Computed values

rSCAN run on CrWN₂ in P6̄2m, hexagonal finished: density of states within about 0.4 eV of the Fermi energy = 0.326 states/eV per atom, spin polarization near the Fermi level = 63.44 %, largest local magnetic moment (spin contribution) = 2.260 μB
PBEsol run on Li₂Pt₇Pd₇ in C2, monoclinic, (001)-plane biaxial strain: +0.5% finished: density of states within about 0.4 eV of the Fermi energy = 1.034 states/eV per atom, E_strain = 0.747 meV atom⁻¹, mean in-plane normal stress in the tension-positive convention = 1.869 GPa
BLYP run on δ3-MoN finished: density of states within about 0.4 eV of the Fermi energy = 0.405 states/eV per atom
r2SCAN run on Ag2CuSn in P3m1, at 4 GPa (remark: doubtful) finished: density of states within about 0.4 eV of the Fermi energy = 0.331 states/eV per atom
AM05 run on MnB₂ in P6/mmm, hexagonal, ε_biax = +2.25% in the (0001) plane, all other strains zero finished: density of states within about 0.4 eV of the Fermi energy = 0.266 states/eV per atom, largest local magnetic moment (spin contribution) = 2.289 μB; vs expt.: unstrained MnB2 (P6/mmm): ordered moment 2.6 μB (powder, for Mn, neutron diffraction)
PBE run on ZrTa₂N₃ in C2/m, monoclinic, under an applied pressure of 5 GPa finished: density of states within about 0.4 eV of the Fermi energy = 0.382 states/eV per atom
LDA run on MoSiO₄ in Cmmm, orthorhombic finished: density of states within about 0.4 eV of the Fermi energy = 0.351 states/eV per atom, largest local magnetic moment (spin contribution) = 0.254 μB
PBE run on Ti₂ZrMoS₈ in C2/m, monoclinic finished: density of states within about 0.4 eV of the Fermi energy = 0.405 states/eV per atom